DFT results

HfZr2TiO8 in Pm (-1.5% biaxial strain in the (010) plane) was studied in DFT-PBE, where its calculated smallest direct gap equals 3.036 eV.
Within PBE0, rhombohedral Li₂TaNbO₆ in No. 146 (at 6 GPa) is found to have a calculated smallest direct gap of 5.873 eV.
Within DFT-PBE, cubic NaAg₃I₄ in No. 215 (biaxial ε_∥ = -1.5%, (001) plane) is found to have a calculated smallest direct gap of 1.791 eV.
A two-dimensional (2D) nanosheet of MoTe₂ was studied in HSE03, where its calculated smallest direct gap equals 1.384 eV.
rhombohedral CsGeCl₃ in No. 160 was studied in DFT-PBE, where its calculated smallest direct gap equals 1.295 eV.
Within HSE06@PBE, α-PbO2-type GeO₂ is found to have a calculated smallest direct gap of 3.105 eV. Experiment gives GeO2 (rutile, P42/mnm) a band gap of 4.68 eV (10 K, optical absorption).
Within GW (G0W0 from PBE), monoclinic Sn₂Ge₂Se₃Te in No. 6 (+2.25% [010]/[001] shear strain) (remark: doubtful: the k-points may have missed a band edge, or a crossing of bands) is found to have a calculated smallest direct gap of 0.967 eV.
Within DFT-PBEsol, monoclinic Pb₆SSe₅ in No. 12 is found to have a calculated smallest direct gap of 0.355 eV.
Pb2HfTiO6 in P4/mmm (at 15 GPa) was studied in LDA+U, where its calculated smallest direct gap equals 1.907 eV.
cubic Rb₂SnF₆ in No. 225 was studied in DFT-PBEsol, where its calculated smallest direct gap equals 5.613 eV.
Within DFT-PBE, tetragonal Cd₂SeTe in No. 115 is found to have a calculated smallest direct gap of 0.398 eV.
Within DFT-PBE, tetragonal Y₂GeMoS₈ in No. 119 (biaxial ε_∥ = -3%, (001) plane) is found to have a calculated smallest direct gap of 0.803 eV.
Within PBE0@PBE, Ir2Se3 in Pbcn is found to have a calculated smallest direct gap of 1.490 eV.
Within DFT-r2SCAN, tetragonal ScGaAl₂N₄ in No. 111 is found to have a calculated smallest direct gap of 3.999 eV.
Within HSE03, tetragonal YIn₂AlN₄ in No. 139 (at 4 GPa) is found to have a calculated smallest direct gap of 1.574 eV.
hexagonal La₂O₃ (biaxial ε_∥ = +2.25%, (0001) plane) was studied in HSE06@PBE, where its calculated smallest direct gap equals 5.846 eV. When La2O3 (C-form, Ia-3) is measured, the optical gap is 5.6 eV (film, onset of strong absorption, UV absorption edge).